Computed values

## GeSiCSn [No. 115]
r2SCAN+rVV10 results
volume: 18.1 Å3/atom

## TlCu₂InCl₆ [No. 148], P = 1 GPa
SCAN0 results
theoretical Eg^dir: 4.039 eV

## InGaAl2N4 [C2/m], at 8 GPa
r2SCAN results
remark: without LO-TO splitting
highest phonon wavenumber at q = 0 (without LO–TO splitting): 737 1/cm

## Li₇TaO₆ [No. 146], -1.2% equibiaxial strain in (0001)
PBEsol results
volume: 9.0 Å3/atom

## Y2ZnGa [Immm]
SevenNet-l3i5 (machine-learned potential) results
volume: 23.0 Å3/atom

## 4H-SnS₂, +1% equibiaxial strain in (0001)
LMBJ results
theoretical Eg^dir: 2.349 eV
lab value: unstrained SnS2 (CdI2 type, P-3m1): smallest direct gap 2.88 eV (single crystal, forbidden direct transitions, optical absorption)

## ordered BaZr₀.₅Ti₀.₅N₂ [No. 82], same cell size and shape as Ba₂HfZrN₄
PBEsol results
lowest optical-branch frequency at the BZ center (negative for an imaginary mode): 81.16 1/cm
one-third of the trace of the high-frequency dielectric tensor: 7.276
n∞ (orientational average): 2.697
double refraction (ne − no): -0.127

## BeHg₃S₄ [No. 215]
r2SCAN results
CBM effective mass: 0.11 m_0

## Au₂InZn₃ [No. 115]
SOGGA results
volume: 18.9 Å3/atom

## CsRbN₃I [No. 90]
rMS-RPBEl results
ΔEf: -0.51 eV atom⁻¹

## Li2HOCl [P4mm]
PBE0 results
theoretical energy gap: 7.81 eV

## TiV₂RuN₄ [No. 164]
PBEsol results
remark: without LO-TO splitting
highest phonon wavenumber at q = 0 (without LO–TO splitting): 644 1/cm

## MgCuAl₄ [No. 12], same cell size and shape as MgAgAl₄
HSE06 results
remark: without LO-TO splitting
highest phonon wavenumber at q = 0 (without LO–TO splitting): 307 1/cm

## Ti₂CoPtNi₂Zn₂ [No. 21]
revTPSS results
DOS within ~0.4 eV of EF: 0.506 states/eV per atom

## Sn₇Ge₃PbSi [No. 156]
PBEsol results
volume: 30.9 Å3/atom

## TiPdGe [No. 189], +2.4% equibiaxial strain in (0001)
PBEsol results
volume: 15.4 Å3/atom
lab value: unstrained TiPdGe (P-62m): volume 15.52 Å³/atom (293 K, diffraction)

## Ti2Zn3Ga [Pmm2]
PBEsol results
DOS within ~0.2 eV of EF: 0.619 states/eV per atom
VRH shear modulus G: 83.49 GPa
VRH-averaged elastic modulus E: 204.1 GPa
unscreened plasma energy averaged over polarisation directions: 3.016 eV
(ρλ)_avg over directions: 15.84 10⁻¹⁶ Ω m²
νH: 0.222

## MgHgTeSe [Pmm2]
HSE06 results
highest phonon frequency at q = 0 for the cell used in the calculation: 266.3 1/cm
E_mix (ref. MgHgTe₂ and MgHgSe₂, both P4̄m2): 14.52 meV per atom

## Hf₂PtS₄Se₂ [No. 12]
PET-MAD-S 1.6+D3(BJ) (machine-learned potential) results
volume: 22.3 Å3/atom

## MgGeN₂ [No. 122]
HSE06 results
theoretical energy gap: 3.98 eV
lab value: MgGeN2 (Pna21): band gap 4.28 eV (film, optical transmittance)

## Sn₂TaSe₄Te₂ [No. 12], -1% equibiaxial strain in (001)
rVV10 results
volume: 28.1 Å3/atom

## BaNi3 [R-3m], +1% uniaxial strain along [0001]
PET-OMat-S (machine-learned potential) results
remark: without LO-TO splitting
highest phonon wavenumber at q = 0 (without LO–TO splitting): 256 1/cm

## MgAlGaSnAs₄ [No. 82], P = 3 GPa
HSE06 results
volume: 24.1 Å3/atom

## Zr₃C₂As [No. 194]
PET-OMat-S (machine-learned potential) results
compression modulus: 174 GPa

## GaPSSe₃ [No. 1], +0.5% equibiaxial strain in (001)
AM05 results
theoretical energy gap: 1.64 eV

## K₂SrSnTe₄ [No. 121], uniaxially strained by +1.5% along [100], zero transverse strain
r2SCAN results
remark: without LO-TO splitting
highest phonon wavenumber at q = 0 (without LO–TO splitting): 179 1/cm

## RuAl₃ [No. 63]
BLYP results
volume: 16.0 Å3/atom

## MnPdNi₂ [No. 123]
PBEsol results
volume: 12.0 Å3/atom

## NaK₂TlBr₄ [No. 65]
DSH results
theoretical energy gap: 5.92 eV

## Ti₂HgCl₄ [No. 12]
LDA results
volume: 22.4 Å3/atom

## Zr₃Bi₂ [No. 166], same cell size and shape as Ti₃Bi₂
PBEsol results
lowest optical-branch frequency at the BZ center (negative for an imaginary mode): 64.76 1/cm

## Ga2Al3N5 [R3m]
PET-OMAD-S (machine-learned potential) results
VRH shear modulus G: 108.1 GPa
VRH-averaged elastic modulus E: 272.5 GPa
C11: 365.8 GPa
C12: 118.0 GPa
C13: 85.87 GPa
C33: 393.9 GPa